Calculated properties

MoReS4 (space group Pm), sheet, 1 layer / r2SCAN+D3(BJ) / work function φ 4.56 eV
W3Mo4 (space group C2/m), (110) surface, 12.9 Å film / r2SCAN / work function φ 4.39 eV
L11 CoPt(10-10) surface, slab thickness = 3.9 Å / PBE / work function φ 5.12 eV
ordered Ta0.5Nb0.5STe, atomically thin sheet / HSE06 (remark: doubtful) / work function φ 5.31 eV
niobium disulphide (NbS2) (space group P-3m1, #164), atomically thin sheet, thickness of 2 layers / vdW-DF / work function φ 5.43 eV
Ag2CuSn(010) surface (space group P2_1/m, #11), slab thickness = 4.5 Å / LDA / work function φ 4.65 eV
hcp Ag (space group P63/mmc), (0001) surface, 4.7 Å film / vdW-DF-C09 / work function φ 4.72 eV [experiment: Ag (phase not stated): work function = 4.1 eV (adjusted value, contact potential)]
PdNiGeSi, (010)-oriented film, around 12 Å in thickness, indices relative to the ordered structure's axes, outermost Ge exchanged for V / r2SCAN / work function φ 3.87 eV
gallium(II) selenide (GaSe), Zn_Ga defect in a sheet, 1/18 substitution / LDA (remark: doubtful) / work function φ 5.47 eV
ScHfCu2(110) surface (space group P4/mmm, #123), slab thickness = 4.5 Å / PBE / work function φ 3.64 eV
ordered PtGe0.5Si0.5(100) surface (space group Pmn2_1, #31), slab thickness = 7.3 Å / PW91 / work function φ 4.85 eV
LaCu2In(110) surface (space group Fm-3m, #225), slab thickness = 7.2 Å / r2SCAN / work function φ 3.20 eV
Nb2SC MAX phase(11-20) surface (space group P6_3/mmc, #194), slab thickness = 8.2 Å / r2SCAN / work function φ 3.97 eV
TiNiSi2(100) surface (space group Pmn2_1, #31), slab thickness = 3.8 Å / PBEsol / work function φ 4.56 eV
CoNiSi4 (space group R-3m), (11-20) surface, 3.8 Å film / PBEsol / work function φ 4.73 eV
Ta2W2Mo(010) surface (space group Cm, #8), slab thickness = 9.0 Å / r2SCAN+rVV10 / work function φ 4.83 eV
NiAs-type chromium monotelluride(10-10) surface (space group P6_3/mmc, #194), slab thickness = 7.0 Å / r2SCAN / work function φ 4.63 eV
metallic lithium (Li), (110)-oriented film, approximately 7 Å thick, with Ca on the outermost Li sites / LDA / work function φ 2.28 eV
aluminum antimonide (AlSb) (space group I-4m2, #119), (100) surface, slab thickness = 21.7 Å / PBE / work function φ 4.17 eV [experiment: AlSb (zincblende, F-43m): work function = 4.86 eV]
fluorite-type cobalt disilicide(111) surface, slab thickness = 12.3 Å / PBE / work function φ 4.91 eV [experiment: CoSi2 (Fm-3m): work function = 4.4 eV]
AlCu, (001) film, about 13 Å thick (on the ordered crystal's own axes) / r2SCAN / work function φ 4.62 eV
NiCu3(010) surface (space group C2/m, #12), slab thickness = 5.0 Å / PBEsol / work function φ 4.46 eV
ordered Cs0.25Rb0.75(110) surface (space group Fm-3m, #225), slab thickness = 8.0 Å / r2SCAN / work function φ 2.15 eV
PtNiGeSi(100) surface (space group Pmn2_1, #31), slab thickness = 7.1 Å / PBE / work function φ 4.70 eV
Mg2Ag(001) surface (space group I4/mmm, #139), slab thickness = 20.2 Å / PBE+D2 / work function φ 3.27 eV
B2 CoFe(110) surface, slab thickness = 4.0 Å / PBEsol / work function φ 4.86 eV
ZrSeTe (space group P3m1, #156), atomically thin sheet, thickness of 3 layers / PBE+D3(BJ) (remark: doubtful) / work function φ 4.86 eV
orthorhombic tungsten telluride, atomically thin sheet, 1-layer slab / LDA / work function φ 4.64 eV [experiment: WTe2 (Pmn21): work function = 4.9 eV ((001) face, laser ARPES)]
Sc3Al(0001) surface (space group P6_3/mmc, #194), slab thickness = 5.0 Å / PBEsol / work function φ 3.80 eV
ordered W0.5Mo0.5Si2(100) surface (space group C2/m, #12), slab thickness = 15.6 Å / PBE / work function φ 4.53 eV
TaN (space group P-62m), (10-10) surface, 16.6 Å film / PBE / work function φ 4.39 eV [experiment: TaN (phase not stated): work function = 4.3 eV (film, approximate, gate metal)]
Sc2SeTe2, Ge_Sc defect (3-fold site) in a sheet, 12.5% Ge doping / PBE (remark: doubtful) / work function φ 5.81 eV